Computed values

Compound, Symmetry, System, measured, Method, Remark, Result
silver cadmium aluminum oxide AgCd2AlO4, I-42m, "(1 0 0) face, 12.6 Å film", -, r²SCAN+rVV10, -, computed minimum direct energy gap 0.455 eV
silver cadmium gallium sulfide AgCd2GaS4, I-42m, "(1 0 0) face, 11.5 Å film", "bulk AgCd2GaS4 (orthorhombic, Pmn21): optical gap 2.15 eV (300 K)", PBEsol, -, computed minimum direct energy gap 1.381 eV
ordered Ga0.4Al0.6As0.6Sb0.4, Imm2, -, -, HSE06, -, computed minimum direct energy gap 1.398 eV
ordered CdSe0.75Te0.25, R3m, -, -, HSE06, -, computed minimum direct energy gap 0.901 eV
CsSnF2Br, Cm, -, -, HSE06, -, computed minimum direct energy gap 3.798 eV; hole effective mass (harmonic mean over directions) 0.744 mₑ
Al2AsSb, Pmc21, -, -, HISS, -, computed minimum direct energy gap 1.824 eV
trihafnium tetranitride (Hf3N4), C2/m, "(0 0 1) face, 5.4 Å film", "bulk Hf3N4 (cubic Th3P4 type, I-43d): band gap 1.8 eV (nearly direct; spectroscopy combined with theory, soft X-ray spectroscopy)", HSEsol, -, computed minimum direct energy gap 3.155 eV
ordered In0.4Ga0.2Al0.4As, Imm2, "(0 1 0) face, 6.2 Å film", -, HSE06, -, computed minimum direct energy gap 1.293 eV
SbSeCl, P3m1, "two-dimensional crystal, 3 layers", -, rVV10, doubtful: the gap is so narrow that the bands may be crossed or inverted, computed minimum direct energy gap 0.249 eV
barium gold bismuth selenide BaAuBiSe3, P2_1/m, "(0 1 0) face, 6.4 Å film", -, HSE06, "doubtful: the cells may differ in a second way, such as a distortion that only some of them made, so their differences needn't come from the stated change", computed minimum direct energy gap 1.372 eV
AgCrO3F, C2/m, "two-dimensional crystal, 1 layer", -, HSE06+D3, -, computed minimum direct energy gap 3.313 eV
cubic Rb3Bi, Fm-3m, "(1 1 0) face, 15.8 Å film", -, HSE06, -, computed minimum direct energy gap 0.362 eV
ordered MoS1.5Te0.5, Pmc2_1, -, -, sX-LDA, -, computed minimum direct energy gap 1.424 eV
scheelite-type calcium molybdenum oxide, -, "(0 0 1) face, 11.3 Å film", "bulk CaMoO4 (tetragonal scheelite, I41/a): band gap 4.5 eV (single crystal, optical absorption)", r²SCAN, -, computed minimum direct energy gap 3.709 eV
CdTiTeO6, P312, "(11-20) face, 7.7 Å film", -, GW (G0W0@PBEsol), -, computed minimum direct energy gap 4.319 eV
BaMg2Bi2, I4/mmm, "(101) surface, 17.6 Å film", -, HSE06, -, computed minimum direct energy gap 1.075 eV